Simulation summary

crystal; space group; system; expt.; functional; average volume per atom [Å3/atom]
Al2SeS; R3m; +2.4% biaxial strain in the (0001) plane; -; PBE+D4; 23.5
wurtzite CuCl; -; -; volume = 21.25 Å³/atom (diffraction); MS2; 19.4
Hf2TaNbC4; Imma; Imma order with 62% unlike pairs; -; PET-MAD-S 1.6 (machine-learned potential); 11.7
Hf₃ZrC₂N₂; C2/m, monoclinic; (001) plane strained biaxially by -2.4%; -; PET-OMat-S (machine-learned potential); 11.8